With PBE, we obtain for BeCdNF (P3m1) (external pressure of 5 GPa) an average DOS within approximately ±0.2 eV of the Fermi level of 0.204 states/eV per atom and an average Fermi velocity of 1.936 10⁵ m/s.
Calculations on MgZnSe2 (P63mc) (+3.6% equibiaxial strain in (0001), other strain components zero) with PBE (remark: without LO-TO splitting) yield a highest-frequency Γ mode without LO–TO splitting of 290 cm^-1.
With PBE, we obtain for Ta2O5 (Pmmn) (+2% biaxial strain in the (100) plane) a first-shell O bond distance (max.) of 2.276 Å and a strain perpendicular to the (100) plane of -1.481 %.
Calculations on GeSn2N4 (Pm) with PET-OMat-S+D3(BJ) (machine-learned potential) (remark: without LO-TO splitting) yield a highest-frequency Γ mode without LO–TO splitting of 813 cm^-1.
Calculations on rhombohedral chromium(III) chloride (uniaxial [11-20] strain of -1.5%) with r2SCAN+rVV10 yield a max. atomic spin moment ms of 2.693 μB, an energy relative to the unstrained structure of 1.090 meV/atom and an applied uniaxial stress (σ > 0 for tension) of -1.067 GPa. In the lab, CrCl3 (R-3) shows an ordered moment of 2.86 μB (for Cr, at 5.5 K, by neutron diffraction, on a single crystal).
With HSE06@PBE, we obtain for W2Se3Te (P3m1) ((0001) in-plane biaxial strain of -1%) a calculated energy gap of 1.16 eV.
Calculations on Ga2PCl (R3m) with GW (G₀W₀@PBEsol) yield a calculated lowest direct bandgap of 2.390 eV.
Calculations on H2CdGeO4 (Pm) with HSE06@PBE yield a calculated energy gap of 3.00 eV.
Calculations on Rb6MnFeO5 (Cm) with PBE+U yield a ΔHf of -1.46 eV per atom.
With PBE+D3(BJ)-ATM, we obtain for In2GaAlSe6 (P-6m2) (remark: without LO-TO splitting) a highest-frequency Γ mode without LO–TO splitting of 350 cm^-1.
Calculations on In2Si2O7 (C2/m) (+1.5% biaxial strain in the (100) plane) with PBE yield a conduction-band effective mass of 0.34 m0.
Calculations on molybdenum tetraboride (MoB4) (Immm) ((001) in-plane biaxial strain of +2%) with PET-MAD-S 1.6 (machine-learned potential) yield an average volume per atom of 8.7 A^3/atom.
With PBE, we obtain for Ta3VS10 (P4mm) (external pressure of 2 GPa) a net spin moment of 0.05 μ_B/atom.
With PBE, we obtain for Na3AsSe4 (P-421c) an average volume per atom of 25.8 A^3/atom.
With HSE06, we obtain for a two-dimensional structure of Ga2SeS (remark: doubtful) an ionization potential of 6.73 eV.
With PBE, we obtain for LaTiTaO6 (Pna21) (-0.75% biaxial strain in the (001) plane) a calculated lowest direct bandgap of 2.976 eV.
With RPBE, we obtain for KMgAs (P4/nmm) a Voigt–Reuss–Hill shear modulus of 16.85 GPa, an aggregate Young's modulus Y (VRH) of 40.68 GPa, an elastic constant C11 of 60.45 GPa, an elastic constant C12 of 7.31 GPa and an elastic constant C13 of 12.49 GPa.
With GFN1-xTB (tight binding), we obtain for silicon carbide (SiC) (R-3m) an average volume per atom of 12.1 A^3/atom. Measurements on SiC (R3m) find a volume of 10.33 Å³/atom (diffraction).
With PET-MAD-S 1.6 (machine-learned potential), we obtain for WCS (C2/m) a ΔHf of 0.23 eV per atom.
Calculations on Ta3SnS6 (P63/mcm) with PBE yield an average DOS within approximately ±0.4 eV of the Fermi level of 0.253 states/eV per atom.
Calculations on vacancy-ordered double perovskite cesium hexachlorostannate with PBEsol yield a calculated lowest direct bandgap of 2.610 eV. Measurements on it find an optical gap of 3.97 eV (cubic vacancy-ordered double perovskite, powder, UV-visible reflectance/absorption).
Calculations on InGa3N4 (P3m1) ((0001) in-plane biaxial strain of -0.5%) with mBJ yield a calculated energy gap of 1.63 eV. Experiment gives InGa3N4 (alloy, P63mc) a band gap of 2.55 eV (film, 105 nm, 295 K, optical transmission).
With MACE-MPA-0 (machine-learned potential), we obtain for HfMo3N4 (P2/m) a bulk elastic modulus of 346 GPa.
Calculations on TiNbSi4 (Pmma) with PBEsol yield an average DOS within approximately ±0.4 eV of the Fermi level of 0.358 states/eV per atom.